DFT results

CsAlS2 (C2/c), +2.4% uniaxial deformation along [010], cell otherwise fixed | rSCAN | computed Eg^dir 3.954 eV
TaFeIr2 (I-4m2), on the lattice of CrFeIr2 | DFT-PBEsol | net magnetization 0.00 μB per atom
MgSnSe2 (P3m1) | DFT-r2SCAN | computed Eg^dir 1.632 eV
SrO (P6_3/mmc), same cell size and shape as BaO | DFT-HSE06 | computed band gap 3.41 eV [measured: unstrained SrO (phase not stated): band gap = 5.7 eV (indirect, approximate)]
D022 TaAl3, sheared by +0.75% between the [100] and [001] axes | rSCAN | D(E) averaged from about 0.2 eV below to about 0.2 eV above EF 0.149 states/eV per atom | strain-induced change in total energy 0.311 meV atom⁻¹ | shear stress 0.849 GPa
MgZn2O3 (I-4m2), at 6 gigapascals | DD-RSH-CAM | computed band gap 4.88 eV [measured: MgZn2O3 (alloy, P63mc): band gap = 3.99 eV (film, optical transmission)]
BaCo2C2 (I4/mmm) | DFT-PBEsol | K0 143 GPa
ZnRh2 (Fd-3m) | DFT-HSE06 (remark: without LO-TO splitting) | highest optical phonon frequency at Γ 359 1/cm
NaSrRhF6 (P312) | AM05 | computed band gap 1.96 eV
BaSr2S3 (Immm) | N12 | cell volume per atom 28.4 A^3/atom
hexagonal HgO, (11-20) plane strained biaxially by +1.5% | BLYP+D3(BJ) | strain-induced change in total energy 1.512 meV atom⁻¹ | mean in-plane stress (negative in compression) 0.928 GPa
NbCuNi6 (Cmmm), at 2 gigapascals | PET-OMat-S (machine-learned potential) (remark: without LO-TO splitting) | highest optical phonon frequency at Γ 275 1/cm
TaW2B6 (R-3m) | r²SCAN+SOC | D(E) averaged from about 0.2 eV below to about 0.2 eV above EF 0.287 states/eV per atom
full-Heusler TiRu2Si | DFT-PBEsol | K0 268 GPa
InAl2AsSb2 (P3m1), same cell size and shape as InGa2AsSb2 | DFT-HSE06 | lowest optical phonon frequency at Γ (imaginary shown as negative) 41.05 1/cm
K4ZnSb2 (R-3m) | r²SCAN+D4 (remark: without LO-TO splitting) | highest optical phonon frequency at Γ 287 1/cm